Compound & Space group & Case & expt. & Method & Remark & Computed energy band gap [eV] \\
\hline
Mo$_3$Cr$_2$TiN$_6$ & P-31m & - & - & AM05 & - & 0.00 \\
L10 AuCu & P4/mmm & (110) surface, 10.1 Å film & - & GGA-PBEsol & - & 0.00 \\
ScHO$_2$ & Cmc2$_1$ & isolated sheet, 1-layer-thick film & - & HSEsol & - & 5.34 \\
AlLu$_2$Y$_3$O$_9$ & P31m & - & - & PBE0@PBE & - & 6.85 \\
NbVCO & R3m & (11-20) surface, 4.6 Å film & - & GGA-PBEsol & - & 0.00 \\
PbSb2O6-type SrSb2O6 & P-31m & - & band gap 5.0 eV (powder, optical) & LDA & - & 2.70 \\
MgTiO3 & C2/m & (001) surface, 5.9 Å film & bulk MgTiO3 (R-3): band gap 3.7 eV (298 K) & LDA & - & 3.35 \\
Zr$_3$HfO$_8$ & Immm & - & - & B3LYP & - & 5.53 \\
Zr$_2$TiHfO$_8$ & P-1 & - & - & B3LYP & - & 4.38 \\
In2Ga2P3As & R3m & (11-20) surface, 8.2 Å film & - & HSE & - & 1.99 \\
Si$_2$GeN$_4$(010) surface & P2$_1$/m & 7.4 Å slab & - & PBE0@PBE & - & 3.09 \\
SnGe2S3Se3 & P31m & sheet, 3 layers & - & r2SCAN+rVV10 & - & 0.27 \\
KSb(010) surface & P2$_1$/c & 10.6 Å slab & bulk KSb (P21/c): band gap 0.9 eV & HSE06@PBE & doubtful: the gap is so narrow that the bands may be crossed or inverted & 0.14 \\
3C-GaP(110) surface & - & 15.4 Å slab & bulk GaP (F-43m): band gap 2.2 eV (surface-barrier photoresponse) & GLLB-SC & - & 2.02 \\
rock-salt YN(110) surface & Fm-3m & 6.9 Å slab & bulk YN (Fm-3m): band gap 1.5 eV & GGA-PBEsol & - & 0.95 \\
Al$_2$InBP$_4$(11-20) surface & P3m1 & 9.4 Å slab & - & PBE0@PBE & - & 2.37 \\